Cu₂YSi₂ (P4/nmm)
functional: r2SCAN meta-GGA
calculated energy gap: 0.00 eV

Pd₃Li (Pm3̄m)
functional: r2SCAN meta-GGA
calculated energy gap: 0.00 eV

Na₂BF₅ (P2/c)
functional: r2SCAN meta-GGA
calculated energy gap: 5.91 eV

SnPdGd (P6̄2m)
functional: DFT (PBE)
calculated energy gap: 0.00 eV

CsNaTa2O6 (Fm-3m)
functional: r2SCAN meta-GGA
calculated energy gap: 2.54 eV

Ag2NiF6 (P21/c)
functional: r2SCAN meta-GGA
calculated energy gap: 0.00 eV

Cs2BaI4 (Imma), no spin
functional: DFT (PBE)
calculated energy gap: 3.74 eV

RbFeSe₂O₇ (R3̄m)
functional: r²SCAN+U
calculated energy gap: 2.65 eV

Pt₃Ba₂O₈ (R3̄m)
functional: DFT (PBE)
calculated energy gap: 0.18 eV

Sn₂LiNa₂ (I4₁/a)
functional: r2SCAN meta-GGA
calculated energy gap: 0.00 eV

Cd₂P₂Se₆ (R3̄), start: r²SCAN
functional: GW (G0W0@r²SCAN)
calculated energy gap: 2.39 eV
experiment: band gap = 2.29 eV

Sc₃BiTe₃ (P2₁/m)
functional: r2SCAN meta-GGA
calculated energy gap: 0.00 eV

Ge₃N₄ (P4̄3m)
functional: HSE06 hybrid DFT
calculated energy gap: 3.16 eV

PtMo₈Ti (P2/m), NM calculation
functional: DFT (PBE)
calculated energy gap: 0.00 eV

V₃Ta₂P (P6₃/mmc)
functional: r2SCAN meta-GGA
calculated energy gap: 0.00 eV

RuFe₂CoO₆ (R3)
functional: r²SCAN+U
calculated energy gap: 0.00 eV

Ni₄ZrSi₃ (P4/mmm)
functional: r2SCAN meta-GGA
calculated energy gap: 0.00 eV

GaVSc₂C₂ (P6̄m2)
functional: r2SCAN meta-GGA
calculated energy gap: 0.00 eV

rock-salt SnTe (Fm-3m)
functional: HSE06 hybrid DFT
calculated energy gap: 0.17 eV
experiment: band gap = 0.18 eV (rock salt)

defect chalcopyrite Ga₂CdTe₄ (I4̄)
functional: an optimally tuned hybrid with spin-orbit coupling
calculated energy gap: 1.94 eV

FeMnO₃ (P1)
functional: r2SCAN meta-GGA
calculated energy gap: 0.09 eV

AuLiI₄ (P1̄)
functional: HSE06 hybrid DFT
calculated energy gap: 1.14 eV

CuS4 (P2)
functional: DFT (PBE)
calculated energy gap: 0.00 eV

GaInCdTe₄ (I4̄)
functional: HSE06 hybrid DFT
calculated energy gap: 1.82 eV

Al₂VO₆H₃ (Pmn2₁)
functional: r²SCAN+U+rVV10
calculated energy gap: 1.56 eV

Cs2TiI4Cl2 (I4/mmm)
functional: HSE06 hybrid DFT
calculated energy gap: 1.69 eV

Tl₃GeTe₃ (R3̄)
functional: r²SCAN+rVV10
calculated energy gap: 0.74 eV

W₂LuRbO₈ (C2/c)
functional: HSE06 hybrid DFT
calculated energy gap: 5.11 eV

TlMn3CrO8 (R-3m)
functional: r2SCAN meta-GGA
calculated energy gap: 1.42 eV

ZrSiO₄ (R3̄m)
functional: HSE06 hybrid DFT
calculated energy gap: 6.30 eV
experiment: ZrSiO4 (phase not stated): band gap = 6.5 eV (approximate)

Al₄CuAs₃S₂ (I4̄m2)
functional: r²SCAN+rVV10
calculated energy gap: 1.41 eV

ThSr₂S₃ (P6₃/mmc)
functional: HSE06 hybrid DFT
calculated energy gap: 0.13 eV